In<sub>4</sub>PAsSb<sub>2</sub> in I-4 by MACE-MPA-0 (machine-learned potential) -> formation energy -0.17 eV per atom
CdGa2O4 in R3m by MACE-MPA-0 (machine-learned potential) -> volume per atom 12.5 Å3/atom
wurtzite SiC, started as wurtzite by r²SCAN+D3(BJ) (remark: doubtful: it includes the strain energy of another functional's geometry) -> total energy with respect to the Pmma structure -904.6 meV atom⁻¹
Ni<sub>3</sub>AgInBi in P3m1 by PET-OMat-S (machine-learned potential) -> wavenumber of the lowest-lying optical phonon at the Brillouin zone centre (negative if imaginary) 56.70 cm-1
Ta<sub>2</sub>Nb<sub>2</sub>C<sub>2</sub>TeS in Pmm2, +3% uniaxial strain along [010] by PBE -> volume per atom 15.1 Å3/atom
W<sub>2</sub>TeO<sub>9</sub> in Cmmm, at 10 GPa by HSE06@PBE -> calculated direct gap E<sub>g</sub>,dir 3.128 eV
InGaAs2 in Pmc21 by PET-OMat-S+D3(BJ) (machine-learned potential) -> volume per atom 25.6 Å3/atom
LiGaO2 in P41212 by PBEsol -> mass per unit volume 4.023 g cm⁻³, avg. NN distance r<sub>NN</sub> 1.863 Å, lattice parameter along the a axis 5.301 Å, unit-cell parameter c 6.386 Å, average Ga-site bond length (4 nearest neighbors) 1.852 Å [measured: LiGaO2 (orthorhombic, class 2mm, Pna21): density 4.19 g/cm³]
GeIn<sub>3</sub>SbS<sub>7</sub> in P3m1 by rVV10 -> effective mass of electrons 0.40 m_0
H<sub>2</sub>ZnO<sub>2</sub>, 2D slab, +0.5% biaxial strain in its plane by PET-OMat-S (machine-learned potential) -> strain-induced change in total energy 0.229 meV atom⁻¹, avg. in-plane σ<sub>2D</sub> (tension > 0) 0.407 N/m
Ge<sub>2</sub>SiP<sub>3</sub>, 2D slab, +4.5% biaxial strain in its plane by PBE -> E<sub>vac</sub> − E<sub>CBM</sub> 4.41 eV
WMoS<sub>2</sub>Se<sub>2</sub>, 2D slab by HSE06 (remark: doubtful) -> VBM depth below vacuum 5.71 eV
Al<sub>2</sub>AsP in P3m1 by PET-OMat-S (machine-learned potential) -> volume per atom 22.2 Å3/atom
RuAl in P-6m2, on the lattice of RuIr by rSCAN (remark: doubtful) -> mean carrier speed at the Fermi energy 4.995 10⁵ m/s
cinnabar-type HgTe by PBE+D3(BJ) -> volume per atom 30.2 Å3/atom [measured: HgTe (F-43m): volume 34.01 Å³/atom (diffraction)]
ZrSn<sub>2</sub>GeSi<sub>2</sub>N<sub>8</sub> in Pm, -4.5% uniaxial strain along [001], other dimensions held by PBE -> strain-induced change in total energy 14.62 meV atom⁻¹, uniaxial stress σ (positive in tension) -6.427 GPa